First-principles data

We ran HSE06 with independent particles on perovskite potassium trifluoromagnesate in Pm-3m (wavelength: 165) and found that its absorption coefficient α at λ = 165 nm from the HSE06 band structure is 0 per μm, its HSE06 high-frequency dielectric constant in the independent-particle approximation is 1.97 and its HSE06 Abbe number is 132.6. In experiments on KMgF3 (Pm-3m), the electronic permittivity is 1.85 (single crystal, infrared reflectivity at room temperature).